* SnGeSi$_2$O$_8$ (#81), neutral silicon-site vacancy, 48-atom simulation cell: WC net spin moment of the cell 4 μB, largest spin moment on one atom 0.937 μB
* GaNb$_3$C$_2$ (#194), silicon dopant on a gallium site, 1 out of 8: DFT (r2SCAN) density of states within about 0.4 eV of the Fermi level 0.297 states/eV per atom
* Hg$_2$Cd$_3$SeS$_4$ (#44): DFT (r2SCAN) hole mass (harmonic mean over directions) 0.218 m_e, energy of mixing from Cd3Hg2Se5 and Cd3Hg2S5 in the Imm2 structure 8.481 meV/atom
* TaLaN$_2$O (#26), carbon dopant on a nitrogen site (6-fold site), 1 out of 16: HSE12s computed widest gap near the Fermi level 1.303 eV, computed gap between filled and empty levels 1.303 eV, net spin moment of the cell 1 μB, largest spin moment on one atom 0.406 μB [experimental value: undoped TaLaN2O (C2/m): band gap = 1.99 eV (powder, diffuse reflectance)]
* Ag$_5$Au$_7$ (#12), neutral silver-site vacancy (next to 2 Ag and 10 Au), 36-atom simulation cell: r²SCAN-L density of states within about 0.4 eV of the Fermi level 0.261 states/eV per atom
* Ac2SiBr2 (P-3m1): r²SCAN+D3(BJ) electron effective mass 0.36 m_e
* Ga$_4$BaO$_7$ (#15), nitrogen dopant on an oxygen site (site 3 of 4), 1 out of 14: GAM (remark: doubtful) computed widest gap near the Fermi level 1.221 eV
* CaF2-type NiSi$_2$, chromium dopant on a nickel site, 1 out of 16: HSE12s (remark: doubtful) density of states within about 0.4 eV of the Fermi level 0.212 states/eV per atom
* CaTaAs2 (R-3m), La substituting for Ca, 1 in 7: PET-OMat-S (machine-learned potential) substitution energy -0.44 eV
* PbZrO$_4$(110) surface (#109), film thickness 7.4 Å: TASK computed smallest direct gap 2.183 eV
* Cs2IrFCl5 (I4mm), (100) surface, 7.1 Å film: HSE03 (remark: doubtful: this k-mesh is coarse for a metal) electron affinity 5.48 eV
* NdLa$_3$S$_4$F$_4$ (#107): HSE12s largest spin moment on one atom 2.859 μB
* La5Ag4 (C2/m), (010) surface, 4.0 Å film: r²SCAN+D3(BJ)+SOC density of states within about 0.2 eV of the Fermi level 1.368 states/eV per atom
* TeP$_2$O$_6$F$_2$ (#147), neutral fluorine-site vacancy, 33-atom simulation cell: MS-B86bl net spin moment of the cell 1 μB, largest spin moment on one atom 0.263 μB
* TiCuGeSi (P4/nmm), (100) surface, 10.8 Å film: DFT-LDA computed band gap 0.00 eV
* Al$_2$Hf$_6$N(111) surface (#225), film thickness 15.0 Å: DFT (r2SCAN) density of states within about 0.2 eV of the Fermi level 0.858 states/eV per atom